Simulation summary

A two-dimensional crystal of Bi₄Sb₂Se₉ was studied in PBEsol, where its ionization energy equals 5.63 eV. A sheet of In2TeSe [R3m] (1 layer) was studied in r2SCAN+D3(BJ) (remark: doubtful), where its ionization energy equals 5.61 eV. a (100)-oriented orthorhombic ordered Ge₀.₅Si₀.₅O₂ surface [Cmmm] (6.1 Å thick film) was studied in r²SCAN, where its ionization energy equals 8.58 eV. A two-dimensional crystal of rhombohedral GaInSSe [R3m] (thickness of 2 layers) was studied in HSE06, where its ionization energy equals 6.34 eV. Within PBE, a (100)-oriented tetragonal Al₃PSb₂ surface [I4̄m2] (8.5 Å thick film) is found to have an ionization energy of 4.83 eV. Within PBEsol, a Br_Cl center in a sheet of zirconium nitride chloride (ZrNCl) (substituted fraction x = 1/8) (remark: doubtful) is found to have an ionization energy of 6.44 eV. The (100) surface of In2AlSb3 [I-4m2] (9.1 Å film) was studied in WC, where its ionization energy equals 4.53 eV. The (11-20) surface of CuPt-ordered Ga2PAs [R3m] (3.9 Å film) was studied in PBEsol+D3, where its ionization energy equals 5.40 eV. Experimentally, AlN (P63mc) has an ionisation energy of 9.5 eV (air-exposed epitaxial film, unchanged after sputter and anneal, synchrotron ARUPS). a (110)-oriented rock salt aluminum nitride surface (5.7 Å thick film) was studied in SCAN, where its ionization energy equals 4.80 eV. Experimentally, the (110) surface of GaP (F-43m) has an ionisation energy of 6.01 eV ((110) face). The (110) surface of gallium phosphide (GaP) (3.9 Å thick film) was studied in PBE, where its ionization energy equals 5.59 eV. A two-dimensional crystal of monoclinic S₄SnZr [P2/m] (thickness of 2 layers) was studied in LDA, where its ionization energy equals 6.70 eV. Within HSE06@PBE, a (010)-oriented orthorhombic Cd₃SeTe₂ surface [Imm2] (6.7 Å thick film) is found to have an ionization energy of 5.89 eV.